DFT results

Compound, Space group, Case, Method, Remark, Volume [Å³/atom], experiment
tetragonal NiPdScCd, "P4/nmm, #129", -, PET-OMat-S (machine-learned potential), -, 17, -
orthorhombic CuPd6Nb, "Amm2, #38", +3% biaxial strain in the (010) plane, PBEsol, -, 15, -
monoclinic C3H3BrN2O3, "P2_1/m, #11", +0.5% biaxial strain in the (001) plane, HSE06+D3, -, 12, -
rhombohedral CB4Cl6O, "R3m, #160", -, r2SCAN+D4, -, 21, "volume 22.69 Å³/atom (292 K, diffraction)"
monoclinic C6H6Se4, "P2_1, #4", at 2 GPa, HSE06+D3, -, 13, -
monoclinic Ag8TiZr, "C2/m, #12", -, MS-B86bl, -, 17, -
trigonal Ge6SSe3Te2, "P3m1, #156", +1% biaxial strain in the (0001) plane, r2SCAN, -, 25, -
cubic Li3AsO4, "P-43n, #218", +3% biaxial strain in the (001) plane, PET-OMAD-S (machine-learned potential), -, 11, -
monoclinic Ge3Sn3Si2, "Cm, #8", -, PBEsol, -, 26, -
Zr2InN, P63/mmc, +1% uniaxial strain along [0001], CHGNet 0.3.0 (machine-learned potential), -, 18, -
cubic CuCo4Ti, "F-43m, #216", -, EAM (force field), -, 13, -
orthorhombic TaLu2YO7, "Cmcm, #63", +0.75% biaxial strain in the (001) plane, PBEsol, -, 13, -
HfSi3C2Ge2, P-4m2, -, PBEsol, -, 15, -
SnGeSeTe, R3m, -1% biaxial strain in the (10-10) plane, HSE06, -, 27, -
tetragonal SnZrLaKO6, "I-4, #82", -, CHGNet 0.3.0 (machine-learned potential), -, 14, -
Ba4SiGe3, Cm, -, HSE06, -, 33, -
monoclinic MgBa5, "C2/m, #12", -, HSE06, -, 59, -
monoclinic BiPt2BaSb, "P2_1/m, #11", -, PET-OMat-S (machine-learned potential), -, 26, -
InAl3N3As, Cm, -, PBEsol, -, 16, -
tetragonal Ni2LaO4, "I4_1/a, #88", -, PBEsol, -, 11, -
Pt5Mn, P4/mmm, -, PBEsol, not the ground state, 15, -
NbAu5, Cmmm, -1% biaxial strain in the (001) plane, MS0, -, 17, -
tetragonal WY2, "I4/mmm, #139", at 2 GPa, TM, -, 25, -
rhombohedral In3Al4AsBi6, "R3m, #160", -0.8% uniaxial strain along [0001], r2SCAN, -, 33, -
monoclinic GaAlIn3PAs4, "C2, #5", -4.5% biaxial strain in the (100) plane, HSE06, -, 24, -
orthorhombic Ni5IrWTa, "Amm2, #38", -, MACE-MPA-0 (machine-learned potential), -, 13, -
orthorhombic SnGe, "Amm2, #38", -, r2SCAN, -, 23, -
monoclinic HFeOSe, "Pm, #6", -, PBEsol, -, 13, -
PbSi6CGe6, Cm, +0.5% biaxial strain in the (001) plane, PBEsol, -, 20, -
trigonal HgCd7Se7Te, "P3m1, #156", -, Stillinger-Weber (force field), -, 28, -
Ba2MgSb2, P-3m1, -, PET-OMat-S (machine-learned potential), -, 40, -
rock-salt HfC, -, -, PBEsol, -, 12, -